1. Fe2S3 in R-3c: PBE, unrelaxed avg. AM spin splitting (DFT-PBE) 0.060 eV, maximum altermagnetic spin splitting (PBE) 0.64 eV, maximum spin polarization of the current over all directions (PBE) 0.0 %, max. site magmom (PBE) 2.69 μB
2. SrCd2 in Fd-3m: r2SCAN meta-GGA net magnetization 0.00 μ_B/atom
3. Ti₂Cr₃Na₃O₁₀ in Cm, no. 8: r2SCAN+U maximum on-site magnetic moment 2.40 μB, volume magnetization μ_0M 0.00 T, magnetic energy difference ΔE = E_other − E_FM (lowest-energy other order) -17 meV per magnetic atom
4. WNiCuS₄ in P4̄2c, no. 112: r2SCAN meta-GGA (remark: the magnetic order is undecided) net magnetization 0.00 μ_B/atom
5. Hg2O in P-1: r2SCAN+rVV10 G-modulus 9.7 GPa, E 27.3 GPa
6. TlBF₄ in I4₁/amd, no. 141: DFT (PBE) density 4.86 g/cm3, energy relative to the most stable decomposition products 9 meV per atom, cohesive energy (E_coh) 4.79 eV atom⁻¹
7. ReMn₂LiO₆ in R3, no. 146: PBE+U maximum on-site magnetic moment 4.11 μB, volume magnetization μ_0M 0.00 T, magnetic energy difference ΔE = E_other − E_FM (lowest-energy other order) -35 meV per magnetic atom
8. InCuP₂Se₆ in P31c, no. 159: HSE06 hybrid DFT theoretical electronic band gap 1.65 eV
9. MgS in P3m1, no. 156: r2SCAN meta-GGA V/N 18.8 A^3/atom [lab value: MgS (Fm-3m): volume 17.61 Å³/atom (diffraction)]
10. P₂Cl₅IBr₂ in Cm, no. 8: r2SCAN+D4 V/N 34.9 A^3/atom
11. K3NaW2Tc2O12 in P63/mmc: r2SCAN+rVV10 V/N 12.4 A^3/atom
12. Pa₄CoHo₂O₁₄ in P4₂/mnm, no. 136: r2SCAN+U bulk elastic modulus 151 GPa
13. MnFeO₄H₂ in P2₁, no. 4: a test of r2SCAN's magnetic order (no splitting calculated) average altermagnetic spin splitting (HSE06) 0.000 eV
14. CrBe₂N₃ in P6₃/mmc, no. 194: r2SCAN meta-GGA (remark: the magnetic order is undecided) maximum on-site magnetic moment 0.95 μB, volume magnetization μ_0M 0.23 T, magnitude of the spin polarization at the Fermi level 44 %, magnetic energy difference ΔE = E_other − E_FM (lowest-energy other order) 1 meV per magnetic atom
15. PdSr₂N₂ in Cmc2₁, no. 36: HSEsol net magnetization 0.00 μ_B/atom
16. Au₂CuLuCl₆ in P1̄, no. 2: r2SCAN meta-GGA density 5.48 g/cm3, energy relative to the most stable decomposition products 86 meV per atom, cohesive energy (E_coh) 3.52 eV atom⁻¹